Within RPA@r2SCAN, WV2C2 in No. 166 is found to have a formation energy per atom of -0.27 eV/atom.
Within GGA-PBEsol, MnFe2Al3 in No. 123 (at 4 GPa) is found to have a lattice constant a of 2.829 Å, a length of lattice vector c of 8.688 Å, a ρ_calc of 5.912 g/cc, a mean NN distance of 2.446 Å, a minimum first-shell distance around Mn of 2.539 Å and a longest Mn–X distance (X = first-shell neighbor) of 2.929 Å.
Within TASK, Mg3BN3 in No. 123 is found to have a conduction-band effective mass of 0.36 m_0.
Ca2Zn3Se3TeS in Cm was studied in r2SCAN meta-GGA, where its formation energy per atom equals -1.25 eV/atom.
InAl5P6 in No. 21 was studied in DFT-LDA (remark: doubtful), where its conduction-band effective mass equals 0.33 m_0.
epsilon-InSe was studied in rev-vdW-DF2 (remark: doubtful: two programs disagree under rev-vdW-DF2), where its c-axis component of the lattice thermal conductivity tensor at 300 K equals 1.266 W/(m·K). Measurements on InSe (R3m) find a thermal conductivity of 0.76 W/(m K) (along c, 295 K, time-domain thermoreflectance).
Within HSE06 hybrid DFT, SrMg2AsSb in P3m1 (on the lattice of CaMg2AsSb) is found to have a calculated band-gap energy of 1.48 eV.
Within r2SCAN meta-GGA, In4AsPSb2 in No. 82 is found to have a formation energy per atom of -0.30 eV/atom.
MgYIr2Ga2 in No. 164 was studied in HSE06 hybrid DFT, where its lowest optical phonon frequency at Γ (imaginary shown as negative) equals 80.01 cm^-1.
Within optB88-vdW, Li2ScBiTe4 in No. 10 is found to have a hole conductivity effective mass (directional harmonic mean) of 0.252 m_0.
LaIrH6 in No. 166 (+1.2% biaxial strain in the (11-20) plane) was studied in r2SCAN meta-GGA (remark: without LO-TO splitting), where its highest phonon wavenumber at q = 0 (without LO–TO splitting) equals 2149 cm^-1.
Within GGA-PBEsol, HgZn2Se3 in No. 5 is found to have a conduction-band effective mass of 0.16 m_0.